Calculated properties

Formula & Symmetry & lab value & Method & V/N [A^3/atom] \\
\hline
Bi(IO$_3$)$_2$Cl & No. 143 & - & r2SCAN & 21.0 \\
Na$_2$BeF$_4$ & No. 87 & Na2BeF4 (P21/c): volume 12.51 Å³/atom (diffraction) & r2SCAN & 18.8 \\
Li$_2$AgBr$_2$Cl & No. 164 & - & r2SCAN & 20.8 \\
CsCuMgS2 & I-4m2 & - & r2SCAN & 23.7 \\
NaCaBO$_3$ & No. 194 & - & r2SCAN & 12.9 \\
KNaRhH$_5$ & No. 25 & - & r2SCAN & 13.2 \\
LaLuSe$_3$ & No. 63 & - & r2SCAN+rVV10 & 26.4 \\
LiAu$_2$ & No. 139 & - & r2SCAN & 16.1 \\